First-principles data

According to r²SCAN, Rb2TeO2F4 (I4/m, no. 87) ([100] axis strained uniaxially by -2.25%) has an optical transition energy (median) of 12.84 eV.
According to PBEsol, MgBeZn2Se4 (I-42m, no. 121) has an elastic stiffness c13 of 51.36 GPa, an elastic stiffness c33 of 79.65 GPa, an elastic stiffness c44 of 38.33 GPa, a ν (Hill average) of 0.308, a v_L (polycrystal) of 4.680 km/s and an isotropic aggregate V_S of 2.465 km/s.
At the vdW-DF3-opt2 level, WZrSTe3 (P3m1, no. 156) shows a mean atomic volume of 25 Å³ per atom.
At the TASK level, AuInGeS4 (I-4, no. 82) shows a m_e* of 0.26 m₀.
According to r2SCAN+D3(BJ), C8H6N2S6 (P2_1/c, no. 14) (pressure: 1.5 GPa) has a theoretical band gap of 0.5 eV.
At the r²SCAN level, Co4RuNi (P-6m2) shows a compression modulus of 231 GPa.
According to PBEsol+DMFT, Ti2Ag2CoCuAl2 (P-4m2, no. 115) has a theoretical band gap of 0.0 eV.
At the HSE06+D3 level, LaFCl2 (R3m, no. 160) shows a mean atomic volume of 25 Å³ per atom.
At the MEAM (force field) level, MnFe4Co15 (P4/mmm, no. 123) shows an elastic stiffness c44 of 112.7 GPa, a ν (Hill average) of 0.327, a v_L (polycrystal) of 6.081 km/s, an isotropic aggregate V_S of 3.086 km/s and a Debye temperature derived from elastic moduli of 458.9 K.
According to HSE06, LiHf2Cl6 (P-31m, no. 162) (pressure: 0.5 GPa) has a mean atomic volume of 22 Å³ per atom.
According to mBJ, pyrochlore Lu2Pt2O7 (-3.6% equibiaxial strain in (111), other strain components zero) has a harmonic average of the effective mass of holes over crystal directions of 1.691 m₀.
According to r²SCAN, PdPtSi (P4/nmm, no. 129) has a ΔH_f of -0.7 eV/atom.
According to LAK, BaTiSe3 (P3m1) has a harmonic average of the effective mass of holes over crystal directions of 0.878 m₀.
At the r²SCAN level, double perovskite Sr2AlNbO6 shows a theoretical band gap of 3.5 eV.
According to PET-OMat-S (machine-learned potential), SrPdIn (P-62m, no. 189) has an elastic stiffness c44 of 28.68 GPa, a ν (Hill average) of 0.324, a v_L (polycrystal) of 3.435 km/s, an isotropic aggregate V_S of 1.754 km/s and a Debye temperature derived from elastic moduli of 198.6 K.
At the MACE-MPA-0 (machine-learned potential) level, Y3NiZn2Al3 (P-62m) (-2% uniaxial strain along [0001]) shows a strain energy per atom of 1.763 meV/atom and a σ_uniaxial (tensile > 0) of -1.348 GPa.
At the GAM level, Ga2AlP3 (C222, no. 21) shows a mean atomic volume of 21 Å³ per atom.
According to rVV10, Y2OS2 (P4/nmm, no. 129) (at the lattice parameters of Bi2OS2) (remark: doubtful: the gap is so narrow that the bands may be inverted) has a m_e* of 0.42 m₀.
At the r²SCAN level, D03 Fe3Al ((111) biaxial strain, ε = +2%) (remark: doubtful) shows a mean atomic volume of 12 Å³ per atom.
According to r²SCAN, GdTlSe2 (R-3m, no. 166) has a G_Hill of 24.33 GPa, a polycrystalline Young's modulus (Hill) of 61.23 GPa, an elastic stiffness c11 of 77.12 GPa, an elastic stiffness c12 of 22.22 GPa, an elastic stiffness c13 of 27.73 GPa and an elastic stiffness c33 of 70.34 GPa.
According to r²SCAN, BaMg2Au2 (I4/mmm, no. 139) (uniaxial ε_[001] = +1.5%, ε_⊥ = 0) has a density of states within about 0.2 eV of the Fermi energy of 0.434 states/eV per atom, a strain energy per atom of 0.936 meV/atom and a σ_uniaxial (tensile > 0) of 0.954 GPa.
According to r²SCAN, Ba2MgSeO6 (Fm-3m, no. 225) ((001) biaxial strain, ε = +1.2%) has a theoretical band gap of 1.4 eV.
According to HSE06, Pd4AuCuSn4 (Pm, no. 6) ([010] axis strained uniaxially by +2.4%) has a theoretical band gap of 0.0 eV.
At the HSE06 level, TiSn4C5 (P3m1, no. 156) shows a theoretical band gap of 1.5 eV.
According to PBEsol, Rh3Co2 (Cmmm, no. 65) (remark: without LO-TO splitting) has a highest optical phonon frequency at Γ of 331 1/cm.
At the WC level, TaNbNiAl (F-43m) (on the lattice of TaMoNiAl) shows a magnetic moment per atom of 0.0 μB per atom.
According to PET-OMAD-S (machine-learned potential), TlZnSbBr6 (P312, no. 149) (at the lattice parameters of TlCdSbBr6) has a G_Hill of 5.37 GPa, a polycrystalline Young's modulus (Hill) of 14.22 GPa, an elastic stiffness c11 of 28.95 GPa, an elastic stiffness c12 of 16.43 GPa, an elastic stiffness c13 of 8.61 GPa and an elastic stiffness c33 of 12.38 GPa.
As measured, unstrained Pd3Co (phase not stated) has a saturation moment per atom of 0.85 μB (extrapolated to 0 K and infinite field, magnetic induction). According to PBEsol, Pd3Co (P6_3/mmc, no. 194) ((0001) biaxial strain, ε = -0.75%) has a magnetic moment per atom of 0.8 μB per atom.
Experiment gives SrSc2S4 (Pnma) a volume of 21.44 Å³/atom (diffraction). At the PBEsol level, SrSc2S4 (I422, no. 97) shows a mean atomic volume of 25 Å³ per atom.
According to HSE06, FeSnPb (Ima2, no. 46) (spin-polarized, FM) has a mean atomic volume of 22 Å³ per atom.
According to r²SCAN, Pt2Pd3Si4 (P3m1) (at 2.5 GPa) has a density of states within about 0.2 eV of the Fermi energy of 0.368 states/eV per atom.
According to r²SCAN, MnRu4Si3 (I4/mmm, no. 139) (at the lattice parameters of MnRu4Ge3) has a theoretical band gap of 0.0 eV.